Task: estimate the DFT-HSE06 result for CdZn3S4 (space group R3m, No. 160).
Answer: computed energy gap 2.69 eV
Experiment gives Cd0.25Zn0.75S (alloy, P63mc) a band gap of 3.2 eV (film, optical absorption).

Task: estimate the r²SCAN+D3(BJ)-ATM result for Ca5Se4Te (space group I4/m, No. 87) (ε_biax = -3% in the (001) plane, all other strains zero).
Answer: static relative permittivity 10.6

Q: What does PET-OMAD-S (machine-learned potential) give for Ta2NbPd6Al3 (space group Cmmm, No. 65)?
A: The polycrystalline shear modulus in the Voigt-Reuss-Hill approximation is 69.26 GPa, the VRH-averaged elastic modulus E is 184.5 GPa, the Γ-point frequency of the computational cell's topmost phonon branch is 334.6 cm-1, the energy of mixing ΔE_mix (reference states: NbPd2Al and TaPd2Al, both in space group P4/mmm) is -1.404 meV atom⁻¹, the Voigt-Reuss-Hill Poisson ratio ν_VRH is 0.332 and the polycrystalline P-wave velocity is 5.019 km/s.

Task: estimate the N12 result for V5Ni (space group Cmmm, No. 65) (at a pressure of 1.5 GPa).
Answer: mean density of states in a window of roughly ±0.2 eV centred on EF 1.274 states/eV per atom

Task: estimate the rVV10 result for BiSb3P4S4 (space group P1) (remark: without LO-TO splitting).
Answer: maximum zone-center phonon frequency (no LO-TO splitting) 433 cm-1

Task: estimate the DFT (LDA) result for Nb2SO3 (space group Pm, No. 6) (remark: doubtful: it includes the strain energy of another functional's geometry).
Answer: formation enthalpy -2.37 eV per atom

Task: estimate the r²SCAN+D3(BJ) result for AgGeSeS2 (space group C2/m, No. 12) (under biaxial strain of +3% in the (001) plane).
Answer: mean atomic volume 23.6 Å^3/atom

Q: What does DFT-PBEsol give for CdHgS2 (space group P3m1, No. 156) (under biaxial strain of +2.4% in the (0001) plane) (remark: without LO-TO splitting)?
A: The maximum zone-center phonon frequency (no LO-TO splitting) is 280 cm-1.

Q: What does DFT-r2SCAN give for TiIr5 (space group Cmmm, No. 65)?
A: The softest optical mode frequency at q = 0 (negative if unstable) is 107.7 cm-1.

Q: What does PBE0-1/3 give for BN (space group F-43m) (-1.5% uniaxial strain along [111])?
A: The computed energy gap is 7.21 eV.
Experimentally, unstrained BN (zincblende, F-43m) has a band gap of 6.36 eV (298 K).

Q: What does optPBE-vdW give for MgZnHf4In6 (space group C2/m, No. 12)?
A: The mean atomic volume is 21.4 Å^3/atom.

Task: estimate the DFT-HSE06 result for Ti4InC2S (space group P-6m2, No. 187) (remark: doubtful: it includes the strain energy of another functional's geometry).
Answer: formation enthalpy -1.13 eV per atom

Task: estimate the DFT-PBEsol result for LaAgAl6 (space group P4/mmm, No. 123) (in the SrAgAl6 lattice).
Answer: mean density of states in a window of roughly ±0.2 eV centred on EF 0.352 states/eV per atom

Q: What does DFT-r2SCAN give for Cu6AlGa (space group P-6m2, No. 187)?
A: The mean density of states in a window of roughly ±0.2 eV centred on EF is 0.296 states/eV per atom.

Task: estimate the DFT-r2SCAN result for PdNi2AgSn2 (space group Cmmm).
Answer: softest optical mode frequency at q = 0 (negative if unstable) 34.02 cm-1

Q: What does DFT (LDA) give for AgGaS2 (space group R3m, No. 160) (remark: doubtful)?
A: The mean clamped-ion dielectric constant is 10.22 and the isotropically averaged refractive index n(λ → ∞) is 3.196.
When AgGaS2 (I-42d) is measured, the electronic permittivity is 5.7 (optical reflectivity). When AgGaS2 (chalcopyrite, I-42d) is measured, the refractive index is 2.4.